First-principles data

[MACE-MPA-0+D3(BJ) (machine-learned potential)] K2Hg2PSb (space group P-6m2): G_VRH = 15.81 GPa, modulus of elasticity (Hill average) = 40.10 GPa, second-order elastic constant C11 = 82.26 GPa, second-order elastic constant C12 = 44.68 GPa, second-order elastic constant C13 = 13.52 GPa, second-order elastic constant C33 = 22.16 GPa
[PW91] Zr2CTl MAX phase: N(E) within ~0.2 eV of EF = 0.309 states/eV per atom
[PBE0@PBE] NaMgAs (space group P4/nmm, No. 129), biaxially strained by +2.4% in the (001) plane: calculated lowest direct bandgap = 2.189 eV
[DFT-PBE] BaSrHfTiO6 (space group P4/nmm, No. 129), biaxially strained by -1.5% in the (001) plane: calculated bandgap = 1.82 eV
[PET-OMat-S (machine-learned potential)] Ruddlesden-Popper barium orthostannate (space group I4/mmm, No. 139), biaxially strained by -1.5% in the (001) plane: total energy per atom referenced to zero strain = 4.313 meV atom⁻¹, average in-plane normal stress (+ tensile, − compressive) = -2.775 GPa
[DFT-PBEsol] GaAlSe3 (space group C2/m, No. 12): atomic volume = 22.1 A^3/atom
[SevenNet-0 (machine-learned potential)] TiPdGe (space group P-62m, No. 189), biaxially strained by -1% in the (0001) plane: atomic volume = 15.9 A^3/atom [experimental value: unstrained TiPdGe (P-62m): volume 15.52 Å³/atom (293 K, diffraction)]
[AM05] In4O4SeS (space group P-6m2, No. 187), biaxially strained by +0.5% in the (0001) plane: atomic volume = 15.7 A^3/atom
[DFT (LDA)] K4CdP2 (space group R-3m, No. 166), uniaxially strained by +3% along [0001]: strain averaged over the two transverse directions = -0.576 %
[PBE+U] NiTi2O5 (space group Cmcm): calculated band gap on the k-point mesh, which may exceed the true gap (0 if below 0.1 eV) = 2.39 eV
[DFT-PBE] SnGeSi4N8 (space group Pm, No. 6), biaxially strained by +0.8% in the (001) plane: maximum first-shell bond length around tin = 2.039 Å, lattice strain perpendicular to the (001) planes = -0.571 %
[DFT-HSE06] lutetium niobate (space group P-4m2, No. 115): calculated lowest direct bandgap = 3.448 eV
[optB88-vdW] 2H-gold, biaxially strained by -0.5% in the (11-20) plane: total energy per atom referenced to zero strain = -0.086 meV atom⁻¹, average in-plane normal stress (+ tensile, − compressive) = -0.260 GPa
[DFT-r2SCAN] BaPbHf2O6 (space group Pmm2, No. 25): atomic volume = 14.3 A^3/atom
[DFT (LDA)] AlBN2 (space group P-3m1): calculated lowest direct bandgap = 1.988 eV
[DFT-PBEsol] ordered Ta0.5Nb0.5B (space group Amm2, No. 38): maximum first-shell bond length around niobium = 2.557 Å
[DFT-PBE] Na2MnSnTe4 (space group Cm), +1.8% shear strain between [010] and [100]: magnetic moment per atom = 0.44 Bohr magnetons per atom
[MACE-MPA-0 (machine-learned potential)] delta′-niobium nitride, relaxed from the NiAs structure type: E − E(WC-type) = 84.75 meV atom⁻¹
[DFT-PBE] Cs2PtCl6 (space group Fm-3m), +1.5% uniaxial strain along [001]: calculated density = 3.739 g/cm^3, mean NN distance = 2.663 Å, shortest center-to-vertex distance in the Pt coordination polyhedron = 2.353 Å, maximum first-shell bond length around platinum = 2.353 Å, strain averaged over the two transverse directions = -0.425 % [experimental value: unstrained Cs2PtCl6 (Fm-3m): density 4.197 g/cm³]
[DFT-r2SCAN] bcc tantalum: N(E) within ~0.2 eV of EF = 1.307 states/eV per atom, avg. Fermi velocity vF = 5.958 10⁵ m/s
[DFT-PBEsol] ordered Ge0.25Si0.75O2 (space group P3, No. 143), uniaxially strained by +0.8% along [0001]: direction-averaged hole mass mh (harmonic mean) = 1.910 m0, total energy per atom referenced to zero strain = 0.616 meV atom⁻¹, uniaxial stress (tension positive) = 1.579 GPa
[PBE+U] nickel orthotellurate (space group R3, No. 146): magnetic moment per atom = 0.20 Bohr magnetons per atom
[revTPSS] Ag12Sn3Sb (space group Pmm2, No. 25) (remark: doubtful): N(E) within ~0.4 eV of EF = 0.254 states/eV per atom
[DFT-PBEsol] HfZr2GeO8 (space group Amm2, No. 38): ΔEf = -3.01 eV per atom
[DFT-r2SCAN] MgAc4HgGe2 (space group R-3m): ΔEf = -0.45 eV per atom
[DFT (LDA)] Ba2IrO4 (space group I4/mmm, No. 139), uniaxially strained by -1.5% along [100] (remark: without LO-TO splitting): highest Γ-point phonon frequency = 695 1/cm
[DFT-PBEsol] ordered W0.5Mo0.5Co3 (space group P-6m2, No. 187), 15 GPa: calculated bandgap = 0.00 eV
[DFT-PBE] HfSi4C5 (space group P3m1): electron effective mass m* = 0.85 m0
[rev-vdW-DF2] InGaAsI (space group P-6m2, No. 187): atomic volume = 34.9 A^3/atom
[DFT-HSE06] indite (iron indium sulfide), uniaxially strained by +3.6% along [001]: maximum atom-resolved spin moment = 3.373 μ_B
[DFT-PBE] C15 ZrV2: atomic volume = 16.6 A^3/atom [experimental value: volume 17.09 Å³/atom (diffraction)]
[DFT-PBEsol] Pb4SnS2Te3 (space group C2/m), +1% biaxial strain in the (001) plane: length of lattice vector a = 13.97 Å, lattice parameter b = 6.298 Å, c lattice constant = 9.754 Å, calculated density = 7.646 g/cm^3, mean NN distance = 2.989 Å, shortest center-to-vertex distance in the Te coordination polyhedron = 3.119 Å